DFT results

With DFT-r2SCAN, we obtain for SiGe7 (P-4m2) a volume of 22.4 Å³ per atom.
Calculations on 3R-AgInO2 (biaxially strained by -2% in the (11-20) plane) with DFT-HSE06 yield a volume of 14.5 Å³ per atom. In the lab, unstrained AgInO2 (R-3m) shows a volume of 14.63 Å³/atom (diffraction).